- InSbTe (space group Pnma), (001) surface plane: r2SCAN+rVV10 ionization potential 5.40 eV
- Bi5In2O12 (space group C2/m): r²SCAN density 8.86 g/cm³, energy above competing phases 85 meV/atom, cohesive energy 3.92 eV/atom, states at Fermi level 0.22 per eV per atom
- rutile germanium dioxide (space group P42/mnm), temperature: 300: r²SCAN lattice thermal conductivity in its best direction at 300 K by the Boltzmann equation in r2SCAN 62.24 W/(m K), mean lattice thermal conductivity with one isotope of each element at 300 K by the Boltzmann equation in r2SCAN 49.36 W/(m K), share of the heat-carrying phonons' scattering that is by four-phonon collisions at 300 K by the Boltzmann equation in r2SCAN 2.4 %, free path beyond which half of the heat is carried at 300 K by the Boltzmann equation in r2SCAN 61.9 nm, lattice thermal conductivity along a at 300 K by the Boltzmann equation in r2SCAN 39.04 W/(m K), lattice thermal conductivity along b at 300 K by the Boltzmann equation in r2SCAN 39.04 W/(m K) [measured: GeO2 (P42/mnm): thermal conductivity = 52.9 W/(m K) (film, 1100 nm, along c, 300 K, time-domain thermoreflectance)]
- GeSiS3 (space group P21/c): Meep, on r2SCAN+rVV10 with the gap of HSE06 efficiency of a flat lens's zone at 532 nm 67.6 %
- AgAl3As2Te2 (space group P-4m2): HSEsol (remark: without LO-TO splitting) highest zone-center phonon 386 cm-1
- Na2ZnSi3O8 (space group P21): HSE (remark: without LO-TO splitting) highest zone-center phonon 1101 cm-1
- Cs2ReF7 (space group C2/c): r²SCAN (remark: the magnetic order is undecided) largest atomic moment 0.99 μB, magnetisation 0.13 T, lead of parallel spins over the best other order 0.0 meV per magnetic atom
- Lu2Hf2O7 (space group C2/m): r²SCAN shear modulus 29 GPa, Young's modulus 82 GPa
- CsAlS2 (space group C2/c): r2SCAN+rVV10 shear modulus 9 GPa, Young's modulus 24 GPa
- Bi2(SO4)3 (bismuth sulfate) (space group C2/c): HSE calculated least direct gap 6.05 eV, calculated band gap with spin-orbit coupling 4.83 eV, density 4.58 g/cm³, energy above competing phases -43 meV/atom [measured: Bi2(SO4)3 (phase not stated): density = 5.08 g/cm³]
- Cs4FeGa3S8 (space group P1), temperature: 300, mass of: Cs, mass: 23.0: Boltzmann equation in r2SCAN, with Cs's mass set to 23 (remark: without scattering by spins) mean lattice thermal conductivity at 300 K by the Boltzmann equation in r2SCAN, with one element's mass changed 1.26 W/(m K), lattice thermal conductivity in its best direction at 300 K by the Boltzmann equation in r2SCAN, with one element's mass changed 2.62 W/(m K), lattice thermal conductivity in its worst direction at 300 K by the Boltzmann equation in r2SCAN, with one element's mass changed 0.56 W/(m K), ratio of the best direction's lattice thermal conductivity to the worst's at 300 K by the Boltzmann equation in r2SCAN, with one element's mass changed 4.66, mean lattice thermal conductivity with one isotope of each element at 300 K by the Boltzmann equation in r2SCAN, with one element's mass changed 1.27 W/(m K), lattice thermal conductivity along a at 300 K by the Boltzmann equation in r2SCAN, with one element's mass changed 2.62 W/(m K)
- thortveitite-type calcium pyroarsenate: PBE0 volume 14.5 Å³/atom
- Bi6ZrO12 (space group R-3), (10-10) surface plane: r²SCAN work function 5.14 eV
- scheelite-type calcium molybdate, temperature: 300: Boltzmann equation in the hybrid HSE06 mean lattice thermal conductivity at 300 K by the Boltzmann equation in HSE06 2.90 W/(m K), lattice thermal conductivity in its worst direction at 300 K by the Boltzmann equation in HSE06 2.68 W/(m K), ratio of the best direction's lattice thermal conductivity to the worst's at 300 K by the Boltzmann equation in HSE06 1.12, mean width of the phonons, as a share of their frequency, at 300 K by the Boltzmann equation in HSE06 2.78 %, share of the lattice thermal conductivity that is tunnelling between modes at 300 K by the Boltzmann equation in HSE06 12.89 % [measured: thermal conductivity = 3.97 W/(m K) (298 K)]
- In6ReO12 (space group R-3), gap: own, wavelength: 248, period: 100, width: 30, height: 150: Meep, on r2SCAN wire-grid extinction ratio at 248 nm 9.7 dB, wire-grid transmittance at 248 nm 59 %
- orthorhombic yttrium nickelate perovskite, (11-2) surface plane: r²SCAN surface energy 1.46 J/m2